Simulation summary

Q: What does GGA-PBEsol give for In3Ga3N4As2 (P3m1, trigonal) (ε_[0001] = +1.5%, uniaxial)?
A: The density of states within about 0.4 eV of the Fermi energy is 0.184 states/eV per atom, the strain energy is 1.816 meV per atom and the longitudinal stress in uniaxial tension (+) or compression (−) is 2.350 GPa.

Q: What does GGA-PBE give for Mn3SnN (R-3m, rhombohedral) (+0.8% biaxial strain parallel to (0001))?
A: The density of states within about 0.4 eV of the Fermi energy is 0.674 states/eV per atom, the largest local magnetic moment (spin contribution) is 2.364 μB, the strain energy is 1.140 meV per atom and the mean biaxial stress (tension positive) is 1.966 GPa.
As measured, unstrained Mn3SnN (Pm-3m) has an ordered moment of 2.5 μB (powder, for Mn, 250 K, neutron diffraction).

Task: estimate the GGA-PBEsol result for CdCoO3 (Pm-3m, cubic).
Answer: density of states within about 0.4 eV of the Fermi energy 0.709 states/eV per atom, spin polarization near the Fermi level -73.63 %, largest local magnetic moment (spin contribution) 1.745 μB and energy difference ΔE with respect to the P4/mmm phase 5.40 meV per atom

Q: What does rev-vdW-DF2 give for NbSnSSe3 (P3m1, trigonal)?
A: The density of states within about 0.4 eV of the Fermi energy is 0.548 states/eV per atom.

Task: estimate the DFT-LDA result for Ba2LaFe3O9 (P-3m1, trigonal) (ε_[11-20] = -2%, uniaxial).
Answer: density of states within about 0.4 eV of the Fermi energy 0.342 states/eV per atom, spin polarization near the Fermi level -48.86 %, largest local magnetic moment (spin contribution) 2.582 μB, strain energy 4.334 meV per atom and longitudinal stress in uniaxial tension (+) or compression (−) -6.037 GPa

Task: estimate the WC result for TiVW2N2 (C2221, orthorhombic).
Answer: density of states within about 0.4 eV of the Fermi energy 0.442 states/eV per atom

Q: What does GGA-PBEsol give for C36 NbCo2 (P63/mmc)?
A: The density of states within about 0.4 eV of the Fermi energy is 1.488 states/eV per atom.

Task: estimate the vdW-DF-C09 result for CoVO4 (Cmmm).
Answer: density of states within about 0.4 eV of the Fermi energy 0.506 states/eV per atom

Task: estimate the SCAN result for Ta2SSe3 (R3m, rhombohedral) (+3% biaxial strain parallel to (0001)) (remark: doubtful).
Answer: density of states within about 0.4 eV of the Fermi energy 0.558 states/eV per atom

Q: What does r²SCAN give for L10 CoPt (P4/mmm) (no spin)?
A: The density of states within about 0.4 eV of the Fermi energy is 1.994 states/eV per atom.

Task: estimate the r²SCAN result for Pb3C2Ge (P3m1) (at 3 GPa).
Answer: density of states within about 0.4 eV of the Fermi energy 0.203 states/eV per atom

Task: estimate the GGA-PBE result for alpha-MnTe (FM state).
Answer: density of states within about 0.4 eV of the Fermi energy 0.760 states/eV per atom, spin polarization near the Fermi level -14.91 % and largest local magnetic moment (spin contribution) 3.803 μB
In the lab, MnTe (NiAs type, P63/mmc) shows an ordered moment of 5 μB (for Mn).

Task: estimate the GGA-PBE result for TaNbN2 (P-6m2, hexagonal) (P-6m2 configuration, 25% heteroatomic pairs).
Answer: density of states within about 0.4 eV of the Fermi energy 0.092 states/eV per atom

Q: What does LAK give for Mg7V (I4/mmm, tetragonal) (+2.4% biaxial strain parallel to (110), zero out-of-plane strain)?
A: The density of states within about 0.4 eV of the Fermi energy is 0.454 states/eV per atom and the largest local magnetic moment (spin contribution) is 2.815 μB.

Q: What does PBE+D3(BJ) give for CuS2 (Pa-3) (started as P21)?
A: The density of states within about 0.4 eV of the Fermi energy is 0.472 states/eV per atom and the energy difference ΔE with respect to the Pnnm phase is -1.88 meV per atom.

Task: estimate the DFT-LDA result for Ti3O5 (C2/m, monoclinic) (remark: doubtful).
Answer: density of states within about 0.4 eV of the Fermi energy 0.403 states/eV per atom

Task: estimate the GGA-PBE result for HfTi4Nb2N7 (R3m) (on the lattice of HfTi4V2N7).
Answer: density of states within about 0.4 eV of the Fermi energy 0.378 states/eV per atom

Task: estimate the DFT-LDA result for AuCu3Sn4 (Pmma, orthorhombic).
Answer: density of states within about 0.4 eV of the Fermi energy 0.343 states/eV per atom

Q: What does GGA-PBEsol give for V2NbMoO8 (Cmmm, orthorhombic) (ε_[001] = -0.8%, uniaxial)?
A: The density of states within about 0.4 eV of the Fermi energy is 0.497 states/eV per atom, the spin polarization near the Fermi level is 37.01 %, the largest local magnetic moment (spin contribution) is 1.242 μB, the strain energy is 0.685 meV per atom and the longitudinal stress in uniaxial tension (+) or compression (−) is -2.075 GPa.

Q: What does GGA-PBEsol give for HfWSn2O8 (Pmmm, orthorhombic)?
A: The density of states within about 0.4 eV of the Fermi energy is 0.282 states/eV per atom.

Q: What does GGA-PBE give for Lu3Mn3Ga2Si (P-6) (spins alternating (0001) planes)?
A: The density of states within about 0.4 eV of the Fermi energy is 0.930 states/eV per atom and the largest local magnetic moment (spin contribution) is 2.683 μB.

Task: estimate the GGA-PBE result for Ta2NbBiO10 (Pm, monoclinic) (remark: doubtful).
Answer: density of states within about 0.4 eV of the Fermi energy 0.136 states/eV per atom

Q: What does WC give for HfNbN2 (Imma, orthorhombic)?
A: The density of states within about 0.4 eV of the Fermi energy is 0.370 states/eV per atom.

Q: What does r2SCAN+rVV10 give for ZrMo5N6 (C2/m, monoclinic) (keeping the ZrTi5N6 lattice)?
A: The density of states within about 0.4 eV of the Fermi energy is 0.502 states/eV per atom.

Q: What does GGA-PBE give for TiMoN2 (P-6, hexagonal) (remark: doubtful)?
A: The density of states within about 0.4 eV of the Fermi energy is 0.239 states/eV per atom.

Q: What does LAK give for Ta3V8W (R3m, rhombohedral) (+2.4% biaxial strain parallel to (0001))?
A: The density of states within about 0.4 eV of the Fermi energy is 0.734 states/eV per atom.

Q: What does GGA-PBEsol give for HfVN2 (P4/mmm) (spins alternating (001) planes)?
A: The density of states within about 0.4 eV of the Fermi energy is 0.667 states/eV per atom and the ΔE with respect to the FM-initialized state is -10.65 meV per V atom.

Q: What does DFT-LDA give for WMo2N3 (P-6m2, hexagonal) (ε_[0001] = -1%, uniaxial)?
A: The density of states within about 0.4 eV of the Fermi energy is 0.443 states/eV per atom.

Task: estimate the WC result for CrMn2S3 (C2/m, monoclinic).
Answer: density of states within about 0.4 eV of the Fermi energy 0.533 states/eV per atom, spin polarization near the Fermi level -28.15 % and largest local magnetic moment (spin contribution) 2.945 μB

Task: estimate the r2SCAN+D3(BJ)+SOC result for Th5Bi3 (P63/mcm, hexagonal).
Answer: density of states within about 0.4 eV of the Fermi energy 1.052 states/eV per atom

Task: estimate the GGA-PBEsol result for SnGe7C4 (P3m1, trigonal).
Answer: density of states within about 0.4 eV of the Fermi energy 0.168 states/eV per atom

Q: What does GGA-PBEsol give for CdNi2O4 (Fd-3m, cubic)?
A: The density of states within about 0.4 eV of the Fermi energy is 0.531 states/eV per atom, the spin polarization near the Fermi level is 72.14 % and the largest local magnetic moment (spin contribution) is 0.725 μB.